Computed values

CsH2SbO4 (P21), -0.75% biaxial strain in the (001) plane
functional: DFT (PBE)
calculated band gap: 2.74 eV

Fe3Pt2Ni3 intermetallic (P-4m2)
functional: DFT (PBEsol)
remark: doubtful: it includes the strain energy of another functional's geometry
ΔE_f: -0.11 eV/atom

cubic BaZrO3 (Pm-3m), +1% biaxial strain in the (110) plane
functional: GW (G0W0@LDA)
calculated band gap: 4.72 eV
lab value: unstrained BaZrO3 (Pm-3m): band gap = 5.1 eV (powder, UV-vis diffuse reflectance)

hcp thulium (P6_3/mmc), -3% uniaxial strain along [11-20], other dimensions held
functional: DFT (PBE)
total magnetic moment per atom: 1.15 μ_B/atom
lab value: unstrained Tm (P63/mmc): saturation moment per atom = 7.14 μB (extrapolated to 0 K)